DFT results

Calculations on Mg2HfNbO6 in #123 with DFT-PBEsol yield a formation energy of -2.43 eV per atom.

Calculations on MoReS3Se in #156 with DFT-PBE (remark: doubtful: it includes the strain energy of another functional's geometry) yield a formation energy of -0.54 eV per atom.

Calculations on a 2D slab of ordered ZrMoTe1.5Se2.5 with PET-OMat-S (machine-learned potential) yield a formation energy of -0.67 eV per atom.

Calculations on Zr4CdGeC2 in #187 with DFT-PBE yield a formation energy of -0.75 eV per atom.

With PET-OMat-S+D3(BJ) (machine-learned potential), we obtain for bromargyrite (silver bromide) a formation energy of -0.49 eV per atom. Experimentally, it has a formation enthalpy of -100.4 kJ/mol (298.15 K).

Calculations on Dy3AlN in #221 with MS2 (remark: doubtful: it includes the strain energy of another functional's geometry) yield a formation energy of -0.88 eV per atom.

Calculations on Mg2Ni in #225 with vdW-DF-C09 (remark: doubtful: it includes the strain energy of another functional's geometry) yield a formation energy of 0.18 eV per atom. Measurements on Mg2Ni (P6222) find a formation enthalpy of -0.179 eV/atom.

With DFT-PBEsol, we obtain for a 2D slab of tantalum disulfide a formation energy of -1.11 eV per atom.

Calculations on a sheet of SnI2 with DFT-PBE yield a formation energy of -0.78 eV per atom.

Calculations on YSc2Ga3N6 in #12 with PET-OMAD-S (machine-learned potential) yield a formation energy of -0.95 eV per atom.

With PET-OMat-S (machine-learned potential), we obtain for InGaSbBi in #160 a formation energy of -0.02 eV per atom.

With DFT-PBE, we obtain for Zr2AlN in #194 (remark: doubtful: it includes the strain energy of another functional's geometry) a formation energy of -1.12 eV per atom.

With SevenNet-0 (machine-learned potential), we obtain for Fe5CoPtCu in #123 a formation energy of -0.05 eV per atom.

Calculations on platinum monogermanide in #216 with vdW-DF-cx yield a formation energy of 0.02 eV per atom. Experimentally, PtGe (Pnma) has a formation enthalpy of -90.79 kJ/mol (direct synthesis calorimetry).

Calculations on Ge2BiSb3S8 in C222 with PET-MAD-S 1.6 (machine-learned potential) yield a formation energy of -0.18 eV per atom.

With DFT-PBEsol, we obtain for Tl2NiSnTe4 in #121 a formation energy of -0.08 eV per atom.